DFT results

C15 YAl2 / r2SCAN (remark: doubtful) / density of states within about 0.4 eV of the Fermi level: 0.453 states/eV per atom
ScIn3O6 (R3), Cd substituting for In (site 3 of 3), 1 in 12 / LDA / substitution energy: 3.2 eV
Si3Ge5 (P-43m) / r2SCAN / computed band gap: 0.6 eV
ordered Mg0.5Zn0.5S (Cm, no. 8) / PBEsol / static permittivity: 8
BaPbZr2O6 (P4/mmm, no. 123) / mBJ / mean electron mass: 0.67 electron masses
Ta2Si (I4/mcm), (101) surface, 7.8 Å film / PBEsol / mean distance to the nearest neighbour: 2.566 Å / distance between the film's outermost nuclei: 6.220 Å / shortest distance between two atoms: 2.488 Å
ordered AgGaSe0.5S1.5 (C2, no. 5) / LDA / volume: 21 Å³ per atom
ordered In0.5Ga0.5P0.5Sb0.5 (P3m1, no. 156), (11-20) face, film thickness 6.4 Å / PBE / computed band gap: 0.3 eV
alpha-SnO, isolated sheet, 3-layer-thick film / rev-vdW-DF2 / ionization potential: 4.5 eV [experimental value: SnO (P4/nmm): ionisation energy 4.65 eV (film, p-type, measured in air, photoelectron spectroscopy in air)]
Li5NCl2 (R-3m, no. 166) / PBEsol / lattice constant a: 3.605 Å / lattice constant c: 28.36 Å
C11b WSi2 / WC / density of states within about 0.2 eV of the Fermi level: 0.090 states/eV per atom
B2PN, isolated sheet / PBEsol / ionization potential: 4.9 eV
SrCu2As2 (I4/mmm, no. 139), (101) face, film thickness 11.6 Å / r2SCAN / work function: 4.8 eV
2H-WS2 (P63/mmc), sheet, 5 layers / LDA (VWN) / computed band gap: 1.1 eV [experimental value: WS2 (pentalayer, P63/mmc): optical gap 1.42 eV (few layers, 5 layers, photoluminescence)]
Ni23B6 (Fm-3m), neutral Ni vacancy (next to 4 Ni), 29-atom cell / PBE / largest spin moment on one atom: 0.458 μB
NbWS4 (Pm, no. 6), isolated sheet, 2-layer-thick film / LDA+SOC / work function: 6.2 eV
ordered Ga0.5Al0.5As (Pmn21, no. 31), Pb on the Al site (PbAl), on 1 of 8 sublattice sites / PBE / computed widest gap near the Fermi level: 0.416 eV / computed gap between filled and empty levels: 0.000 eV
tetragonal BaO2 (I4/mmm), (001) surface, 13.7 Å film / HSE06@PBE / computed smallest direct gap: 3.994 eV
CrTaO4 (Pmn21, no. 31), (100) face, film thickness 9.1 Å / HSE06 / net moment: 0.5 μB per atom
MoN2 (P63/mmc, no. 194), vanadium on the Mo site, on 1 of 8 sublattice sites / PBEsol / lattice constant a: 2.874 Å / lattice constant c: 7.680 Å / mean distance from the doped site to its 6 nearest neighbours: 2.038 Å / change in volume per atom: -1.239 %
WC-type TaAs, (11-20) face, film thickness 6.8 Å / PBE (remark: doubtful: it includes the strain energy of another functional's geometry) / surface energy: 1.9 J/m²
LiPN2 (I-42d), (110) surface, 9.7 Å film / PBE+D3(BJ) (remark: doubtful: it includes the strain energy of another functional's geometry) / surface energy: 2.4 J/m²
tetragonal gamma-LiAlO2 / PBEsol / volume: 10 Å³ per atom [experimental value: volume 10.43 Å³/atom (345 K, diffraction)]
PtS2 (Pnnm, no. 58), (001) face, film thickness 9.2 Å / PBEsol / mean distance to the nearest neighbour: 2.249 Å / distance between the film's outermost nuclei: 7.167 Å / shortest distance between two atoms: 2.118 Å
elpasolite (K2NaAlF6) / LDA / computed widest gap near the Fermi level: 7.017 eV / computed gap between filled and empty levels: 7.017 eV
ordered Mg0.5Zn0.5O (P3m1, no. 156), (11-20) face, film thickness 6.5 Å / r2SCAN / mean distance to the nearest neighbour: 1.904 Å / distance between the film's outermost nuclei: 4.958 Å / shortest distance between two atoms: 1.866 Å
La2CrAlO6 (R-3, no. 148) / PBE / lattice constant a: 5.498 Å / lattice constant c: 13.28 Å
LaY5Nb2O14 (C2/m, no. 12) / PBE / computed band gap: 3.0 eV
h-ZrRuP (P-62m, no. 189), (10-10) face, film thickness 11.1 Å / r2SCAN / work function: 3.5 eV
ScTaO4 (C2/m, no. 12) / r2SCAN / volume: 14 Å³ per atom
Mg2AgAu (Fm-3m, no. 225) / PBEsol / volume: 17 Å³ per atom
CuAg3SO (R3m, no. 160) / MACE-MPA-0 (machine-learned potential) / bulk modulus: 60 GPa